Computed values

Cs2PtI4Cl2 (space group C2/m, monoclinic) by DFT-r2SCAN -> enthalpy of formation -1.1 eV per atom
Zn2AlO2(AsO4) (space group Pmn2_1, orthorhombic) by r2SCAN+rVV10 -> enthalpy of formation -2.0 eV per atom
Ba2CuTiN3 (space group P4/nmm, tetragonal) by DFT-r2SCAN -> enthalpy of formation -1.0 eV per atom
ZrAs2O5 (space group C2/m, monoclinic) by r2SCAN+rVV10 -> enthalpy of formation -2.1 eV per atom
Li3YMn2Zr2N6 (space group Pc) by DFT-r2SCAN -> enthalpy of formation -1.2 eV per atom
MgSe (space group P4/nmm, tetragonal) by DFT-r2SCAN -> enthalpy of formation -1.3 eV per atom [measured: MgSe (Fm-3m): formation enthalpy -293 kJ/mol (powder, tabulated experimental enthalpy)]
Pd2O(SO4) (space group P2/m) by r2SCAN+rVV10 -> enthalpy of formation -0.9 eV per atom
Ni2Sc2O5 (space group P-3) by r2SCAN+U -> enthalpy of formation -2.7 eV per atom
ScRhB (space group Pmma, orthorhombic) by DFT-r2SCAN -> enthalpy of formation -0.8 eV per atom
Ca4HfSi4O14·5H2O (space group P1, triclinic) by r2SCAN+rVV10 -> enthalpy of formation -2.4 eV per atom
La2NiO5 (space group Pc) by r2SCAN+U -> enthalpy of formation -2.7 eV per atom
beta-PdH by DFT-r2SCAN -> enthalpy of formation -0.1 eV per atom
CaIn2 (space group P63/mmc) by DFT-r2SCAN -> enthalpy of formation -0.6 eV per atom
V3O4 (space group P2, monoclinic) by r2SCAN+U -> enthalpy of formation -2.4 eV per atom
Ti3NbP5 (space group P3m1, trigonal) by r2SCAN+rVV10 -> enthalpy of formation -1.1 eV per atom
TaNbO4 (space group P21) by DFT-r2SCAN -> enthalpy of formation -2.8 eV per atom
MnO2 (space group Pbcn, orthorhombic) by r2SCAN+U -> enthalpy of formation -1.8 eV per atom [measured: MnO2 (pyrolusite, P42/mnm): formation enthalpy -520.03 kJ/mol (298 K)]
Hf3BC2 (space group Cmcm, orthorhombic) by revTPSS -> enthalpy of formation -1.0 eV per atom
Lu6Mo2CrFe9 (space group P-3m1, trigonal) by DFT-r2SCAN -> enthalpy of formation 0.0 eV per atom
W3RhP2 (space group P21/m) by r2SCAN+rVV10 -> enthalpy of formation -0.2 eV per atom
normal spinel Mg2TiO4, spin-paired calculation by DFT-r2SCAN -> enthalpy of formation -3.2 eV per atom [measured: Mg2TiO4 (Fd-3m): formation enthalpy -2164 kJ/mol (298 K)]
Ca4P2O (space group I4/mmm) by DFT-r2SCAN -> enthalpy of formation -1.9 eV per atom
Cu5InO4 (space group P2_1/c, monoclinic) by DFT-r2SCAN -> enthalpy of formation -0.8 eV per atom
MgAlGeN3 (space group P21) by DFT-r2SCAN -> enthalpy of formation -1.0 eV per atom